Computed values

TaLaN2O in Ima2 by PBEsol => a-axis lattice constant 7.861 Å, b 5.766 Å, c lattice constant 5.739 Å, density 9.291 g/cm^3, average distance from each atom to its closest neighbor 2.092 Å
InYSe2 in R3m by HSE06 => a-axis lattice constant 4.121 Å, c lattice constant 23.57 Å, density 5.196 g/cm^3, average distance from each atom to its closest neighbor 2.967 Å
Ga3As2Sb in P31m by r²SCAN => a-axis lattice constant 7.108 Å, c lattice constant 6.772 Å, density 5.389 g/cm^3, average distance from each atom to its closest neighbor 2.483 Å
SeF4 in P21, at 0.5 GPa by rVV10 (remark: doubtful) => a-axis lattice constant 5.179 Å, first-shell Se bond distance (max.) 1.919 Å, volumetric strain -3.788 %
RbRuF6 in R-3m by HSE06 => a-axis lattice constant 7.849 Å, c lattice constant 7.813 Å, density 3.591 g/cm^3, average distance from each atom to its closest neighbor 2.003 Å
Sn3SiGe4 in Pmm2, under 3 GPa pressure by r²SCAN => a-axis lattice constant 4.141 Å, b 4.176 Å, c lattice constant 11.86 Å, density 5.462 g/cm^3, average distance from each atom to its closest neighbor 2.517 Å, d_min(Si–first shell) 2.441 Å
Zn3S2Te in I-4m2 by HSE06 => a-axis lattice constant 4.020 Å, c lattice constant 16.89 Å, density 4.719 g/cm^3, average distance from each atom to its closest neighbor 2.421 Å, d_min(Te–first shell) 2.602 Å, first-shell Te bond distance (max.) 2.602 Å
fluorite-type nickel disilicide by r²SCAN => a-axis lattice constant 5.384 Å, density 4.888 g/cm^3, average distance from each atom to its closest neighbor 2.331 Å; vs experimental value: a = 5.406 Å (cubic Fm-3m, diffraction), density 4.84 g/cm³ (C1 (CaF2 type))
Ge2Si3C2 in R3m, under 4 GPa pressure by r²SCAN => a-axis lattice constant 3.396 Å, c lattice constant 60.95 Å, density 4.149 g/cm^3, average distance from each atom to its closest neighbor 2.030 Å, d_min(Si–first shell) 1.873 Å, first-shell Si bond distance (max.) 2.369 Å
high-pressure δ-vanadia, biaxially strained by +3% in the (010) plane by r²SCAN => a-axis lattice constant 12.20 Å, b 4.546 Å, c lattice constant 5.503 Å, density 4.075 g/cm^3, average distance from each atom to its closest neighbor 1.689 Å, d_min(O–first shell) 1.628 Å; vs experimental value: V2O5 (C2/c): a = 11.964, b = 4.699, c = 5.325 Å (powder, on the paper's own axes); unstrained V2O5 (shcherbinaite, Pmmn): density 3.36 g/cm³ (synthetic)
RhFeSrP2 in I-4m2 by r²SCAN => a-axis lattice constant 3.859 Å, c lattice constant 11.78 Å, density 5.838 g/cm^3, average distance from each atom to its closest neighbor 2.462 Å, avg. distance from Sr to its 22 NNs 3.537 Å
Zn4CuGaAs in P4/mmm by r²SCAN (remark: doubtful: the k-mesh, or the interpolation on it, may be too coarse) => a-axis lattice constant 3.866 Å, c lattice constant 7.388 Å